BNO4 (space group I-4) by mBJ → calculated Eg (direct) 8.522 eV
Mn2CrCo (space group Pmm2) by PET-OMat-S (machine-learned potential) → lowest q = 0 optical phonon frequency ν_opt (minus sign if imaginary) 140.5 cm-1
HfPtSe4 (space group P2/m) by rSCAN (remark: doubtful: it includes the strain energy of another functional's geometry) → formation enthalpy -0.90 eV atom⁻¹
In3Ga4AlAs8 (space group Pm) by PET-OMat-S (machine-learned potential) (remark: without LO-TO splitting) → highest-frequency Γ mode without LO–TO splitting 340 cm-1
MgS (magnesium sulfide) (space group P63mc), -1% biaxial strain in the (0001) plane by PBEsol → static k value 6.6; vs lab value: unstrained MgS (rock salt, Fm-3m): static permittivity = 11
MgCd2ZnTe4 (space group Cm) by PBE (remark: without LO-TO splitting) → highest-frequency Γ mode without LO–TO splitting 253 cm-1
Sb2Te3 (antimony telluride), nanosheet by PBE → E_vac − E_CBM 4.35 eV
Bi2TeSe (space group R-3m) by optB88-vdW → density of states within about 0.2 eV of the Fermi energy 0.637 states/eV per atom
SnSi9 (space group R3m), +1.5% shear strain between [11-20] and [0001] by GFN1-xTB (tight binding) → strain energy 0.543 meV per atom, shearing stress (τ) 0.506 GPa
wurtzite cadmium selenide, -1.2% biaxial strain in the (0001) plane by PET-OMAD-S (machine-learned potential) → volume per atom 27.8 Å3/atom; vs lab value: unstrained CdSe (P63mc): volume = 28.05 Å³/atom (diffraction)
Li2CoHfF8 (space group I-4) by PBE+U → a-axis length 5.029 angstrom, lattice parameter c 10.38 angstrom
CoPt2Ni2Si4 (space group P3m1), -0.5% uniaxial strain along [0001] by SevenNet-0 (machine-learned potential) → volume per atom 14.1 Å3/atom
Tl2CO3 (thallium carbonate) (space group C2/m), +3% biaxial strain in the (010) plane by mBJ → CBM effective mass 0.79 m_0
Zr2CdP2 (space group P4mm), at 10 GPa by PBEsol → a-axis length 4.285 angstrom, lattice parameter c 5.818 angstrom, calculated density 5.546 g/cm3, nearest-neighbor distance averaged over all atoms 2.482 angstrom
InGaO3 (space group Cm), +2% uniaxial strain along [010] by HSEsol → calculated Eg (direct) 2.847 eV; vs lab value: unstrained InGaO3 (β-Ga2O3 type, C2/m): band gap = 3.3 eV (approximate)
Y4AsO4Cl (space group C2/m) by SevenNet-l3i5 (machine-learned potential) → volume per atom 18.2 Å3/atom
AlB5N4P2 (space group Amm2) by rev-vdW-DF2 → density of states within about 0.4 eV of the Fermi energy 0.134 states/eV per atom
Sb4SeTe5, nanosheet, +1% biaxial strain in its plane by RPBE → IP 4.75 eV
SrPbTi2O6 (space group P4/mmm), -2% uniaxial strain along [001] by PBE → a-axis length 3.974 angstrom, lattice parameter c 7.752 angstrom, calculated density 6.601 g/cm3, nearest-neighbor distance averaged over all atoms 2.123 angstrom, shortest Pb nearest-neighbour distance 2.803 angstrom, longest Pb–X distance (X = first-shell neighbor) 2.810 angstrom
ZrSe2 (zirconium diselenide), nanosheet by PBEsol → a-axis length 3.742 angstrom, nearest-neighbor distance averaged over all atoms 2.676 angstrom, thickness between the outermost atoms 3.159 angstrom, shortest Zr nearest-neighbour distance 2.676 angstrom, longest Zr–X distance (X = first-shell neighbor) 2.676 angstrom
monoclinic sodium hydroxide, +2% biaxial strain in the (001) plane by PBEsol (remark: doubtful) → hole effective mass mh* harmonically averaged over directions 1.300 m_0
Hf6CO (space group P312) by PBEsol → formation enthalpy -0.99 eV atom⁻¹
TaNbP2 (space group Pmc21) by rev-vdW-DF2 (remark: doubtful: it includes the strain energy of another functional's geometry) → E − E(Pmm2 ordering) 0.107 meV per atom
Rh4CoAl3 (space group P3m1) by r2SCAN → density of states within about 0.2 eV of the Fermi energy 0.545 states/eV per atom, spin polarization P close to the Fermi level -1.71 %, highest spin moment of any atom 1.414 Bohr magnetons